MoWTe4 (Pmmn, no. 59)
functional: rVV10
length of lattice vector a: 3.599 Å
b lattice parameter: 14.23 Å
unit-cell parameter c: 6.235 Å
mass per unit volume: 8.216 g/cm³
mean nearest-neighbor separation: 2.766 Å
shortest Mo nearest-neighbour distance: 2.765 Å

HgZnTe2 (P-4m2, no. 115), +1.5% biaxial strain in the (001) plane, other dimensions held
functional: WC
strain energy: 3.587 meV/atom
mean in-plane stress (negative in compression): 1.402 GPa

Ga2Pb2Te5 (P-3m1, no. 164)
functional: rev-vdW-DF2
remark: doubtful: it relaxed to a cell whose proportions differ from the given one's by over 8%
density of electronic states g(E) within roughly 0.2 eV on either side of the Fermi level: 0.424 states/eV per atom

GaB7N8 (Imm2, no. 44)
functional: r2SCAN+D3(BJ)
electron effective mass m*: 0.62 m0

monoclinic AlGaO3 (C2/m)
functional: PBEsol
electron effective mass m*: 0.32 m0

Hg5ZnS6 (Pm, no. 6)
functional: SevenNet-l3i5+D3(BJ) (machine-learned potential)
E_f: -0.3 eV/atom

FeCo2CSn (P4/mmm)
functional: MACE-MPA-0 (machine-learned potential)
lowest zone-centre optic mode frequency (negative when imaginary): 129.6 1/cm

RbPb2PBr2 (P-6m2), +1% biaxial strain in the (0001) plane
functional: PET-MAD-S 1.6 (machine-learned potential)
strain energy: 0.974 meV/atom
mean in-plane stress (negative in compression): 0.477 GPa

CaCu5-type Co5La (P6/mmm, no. 191), +1.6% biaxial strain in the (11-20) plane
functional: PBEsol
magnetic moment per atom: 1.1 Bohr magnetons per atom
experimental value: unstrained Co5La (CaCu5 type, P6/mmm): saturation moment per atom = 1.18 μB (4.2 K)

Mg2PbSe3 (P-3m1, no. 164)
functional: PBE
bulk elastic modulus: 56 GPa

Al5Cu3AuAg (Cm, no. 8)
functional: PBE
V/N: 16 Å^3/atom

cubic perovskite NbCaO3
functional: LDA
bulk elastic modulus: 207 GPa

Cd3MgTe4 (Cm, no. 8), Cm order with 46% unlike pairs
functional: PBEsol
energy relative to the Pm ordering: 0.112 meV/atom

ε-FeSi (P213), +1% biaxial strain in the (111) plane
functional: LDA
remark: doubtful: the gap is so narrow that the bands may be crossed or inverted
calculated bandgap energy: 0.1 eV
experimental value: unstrained FeSi (cubic B20, P213): band gap = 0.07 eV (single crystal, infrared reflectivity)

ZnCuO2 (P4/nmm, no. 129), on the lattice of SnZnO2
functional: rev-vdW-DF2
remark: doubtful
density of electronic states g(E) within roughly 0.2 eV on either side of the Fermi level: 0.266 states/eV per atom

AlAu (Fd-3m, no. 227), on the lattice of LiAl
functional: LDA
lowest zone-centre optic mode frequency (negative when imaginary): 122.7 1/cm